formula	space group	system	functional	result	experiment
NaCuTe2 (sodium copper telluride)	P2_1/c, No. 14	-	HSE	theoretical E_g^dir 1.33 eV; theoretical band gap in the presence of spin-orbit coupling 1.00 eV	-
As1 Sb1 Te3	C2/m, No. 12	-	r2SCAN+rVV10	formation energy -0.07 eV/atom	-
CaCu5-type SrPt5	-	-	r²SCAN	compression modulus 176 GPa	-
Ca2Zn5Si (calcium zinc silicide)	Amm2, No. 38	(1 1 3) slab	r²SCAN	E_surf 0.97 J m⁻²	-
Sr2Ca2P3 (strontium calcium phosphide)	C2/m, No. 12	-	HSE	theoretical E_g^dir 1.63 eV	-
Ba2CoO4 (barium cobalt oxide)	I4/mmm, No. 139	-	r²SCAN	largest atomic magnetic moment 2.22 μ_B; volume magnetization μ_0M 0.00 T; Fermi-level spin polarization magnitude 0.00 %	Ba2CoO4 (P21/c): ordered moment = 2.69 μB (for Co, at 5 K, by neutron diffraction, on a single crystal)
ErNiSi (erbium nickel silicide)	Pnma, No. 62	-	r²SCAN	compression modulus 124 GPa	-
LiAlSe2 (lithium aluminum selenide)	Pna2_1, No. 33	-	HSE	theoretical E_g^dir 4.18 eV; theoretical band gap in the presence of spin-orbit coupling 4.05 eV; density ρ 3.41 g cm⁻³; E_compound − E_competing phases -90 meV atom⁻¹	band gap = 3.6 eV (powder, optical band gap)
(1 1 0)-oriented intermetallic Mn5Co3 surface	Cmmm, No. 65	-	r²SCAN	E_surf 2.48 J m⁻²	-
Ag1 As3 Ge12 Si16	P1, No. 1	-	r²SCAN	density ρ 3.98 g cm⁻³; E_compound − E_competing phases 80 meV atom⁻¹; cohesive energy of the solid 4.09 eV/atom	-
Bi7 Sb24 Se48 Ti1	Cm, No. 8	-	r2SCAN+rVV10	density ρ 6.03 g cm⁻³; E_compound − E_competing phases 39 meV atom⁻¹; cohesive energy of the solid 3.06 eV/atom	-
Ba2NiSi3	P-62m	(21-30) surface, no spin	r²SCAN	E_surf 0.78 J m⁻²	-
ScTe2 (scandium telluride)	Pnma, No. 62	(3 0 1) slab	r2SCAN+rVV10	E_surf 0.42 J m⁻²	-
KIr2O6 (potassium iridium oxide)	P-31m, No. 162	-	r²SCAN	compression modulus 59 GPa	-
Ge5As2Te8	P-3m1	-	r2SCAN+rVV10	formation energy -0.01 eV/atom	-
Sr24Hf3ZrO32 (strontium hafnium zirconium oxide)	Pm-3m, No. 221	-	r²SCAN	density ρ 5.17 g cm⁻³; E_compound − E_competing phases 23 meV atom⁻¹; cohesive energy of the solid 5.82 eV/atom	-